Simulation summary

At the DFT-r2SCAN level, Sc4Zn3Mg [R-3m] (on the lattice of Sc4Zn3Al) shows a bulk resistivity at room temperature of 33.3 μΩ-cm.

At the DFT-PBEsol level, tetragonal AsGa2InP2 [No. 119] ((001) biaxial strain, ε = +3.6%) shows a volume of 23.4 Å^3/atom.

At the HSE03+SOC level, trigonal AuBiGe [No. 156] shows a volume of 24.4 Å^3/atom.

According to HSE06+D3, orthorhombic BClSe [No. 38] has a maximum first-shell bond length around selenium of 1.961 Å.

According to mTASK, triclinic ordered Mg0.75Zn0.25SiAs2 [No. 1] has a direction-averaged hole mass mh (harmonic mean) of 0.373 mₑ.

According to SevenNet-0 (machine-learned potential), MgHgSe2 [Cm] has a volume of 28.9 Å^3/atom.

According to DFT-PBEsol, orthorhombic Bi6Ca4O13 [No. 38] (pressurized to 20 GPa) has a volume of 13.4 Å^3/atom.

According to DFT (LDA), α-Ga2O3 [R-3c] has an E_f of -2.19 eV atom⁻¹. In the lab, Ga2O3 (monoclinic, C2/m) shows a formation enthalpy of -1089.1 kJ/mol (298 K).

At the DD-r2SCANH+SOC level, monoclinic Cl4NaOTa [No. 5] shows a calculated minimum direct energy gap of 5.096 eV.

At the DFT-r2SCAN level, hexagonal BBaCaFO3 [No. 174] shows a static dielectric constant κ of 12.2.

According to vdW-DF3-opt2, tetragonal AgCuN2Ti4Zr2 [No. 139] (remark: doubtful: the cell and its end members may not have kept one structure) has an energy relative to the composition-weighted average of ZrTi2AgN and ZrTi2CuN in their P4/mmm forms of 4.265 meV/atom.

At the DFT-PBEsol level, wurtzite gallium nitride (uniaxial strain ∥ [1-100]: -2.4%) (remark: without LO-TO splitting) shows a highest-frequency Γ mode without LO–TO splitting of 684 cm⁻¹. In the lab, unstrained GaN (P63mc) shows a highest zone-centre phonon of 692 cm⁻¹ (300 K, inelastic x-ray scattering).

At the DFT (LDA) level, orthorhombic AlCoMoNi [No. 47] shows a magnetization M of 0.18 μB per atom.

According to r2SCAN+D3(BJ), SrAlInSnO6 [R3] has a maximum zone-centre phonon frequency ω_max of the modelled cell of 611.1 cm⁻¹ and an energy relative to the composition-weighted average of SrIn2SnO6 and SrAl2SnO6 in their R-3 forms of 24.73 meV/atom.

According to HSE12, orthorhombic BPt2 [No. 58] has an electronic DOS in a window of about ±0.2 eV centered on the Fermi energy of 0.169 states/eV per atom.

At the LAK level, rhombohedral NaS2Tl [No. 160] shows a calculated energy gap of 1.28 eV.

At the DFT-r2SCAN level, RhNiSb [P4/nmm] shows an E_f of -0.29 eV atom⁻¹.

According to DFT-r2SCAN, tetragonal Si2Sn [No. 141] ((110) biaxial strain, ε = +1.6%) has a volume of 25.1 Å^3/atom.

According to DFT-PBEsol, trigonal Co2SiZn2 [No. 164] (at the lattice parameters of Co2Al2Si) has a calculated energy gap of 0.00 eV.

At the DFT-r2SCAN level, Cu2Co2PtNi [P4/mmm] shows a theoretical density of 11.57 g/cm³, a mean distance to the closest neighbouring atom of 2.510 Å, an a of 2.597 Å, a unit-cell parameter c of 10.61 Å and a mean distance between the copper site and the 8 closest atoms of 2.499 Å.

According to DFT-r2SCAN, monoclinic BeCu2S3SeSi [No. 8] has a theoretical density of 4.068 g/cm³, a mean distance to the closest neighbouring atom of 2.194 Å, an a of 7.227 Å, a b-axis length of 7.133 Å, a unit-cell parameter c of 6.473 Å and a lattice angle β of the conventional cell of 123.9 degrees.

At the DFT-r2SCAN level, tetragonal AgCuHgS4Sn [No. 82] ((100) biaxial strain, ε = +0.5%) shows a volume of 23.0 Å^3/atom.

At the DFT-r2SCAN level, orthorhombic Au3Ba2Pb [No. 25] shows a lowest Γ-point phonon frequency excluding acoustic modes (imaginary reported as negative) of 33.23 cm⁻¹.

According to DFT-r2SCAN, Y4Si3GeO14 [Pm] has an E_f of -3.33 eV atom⁻¹.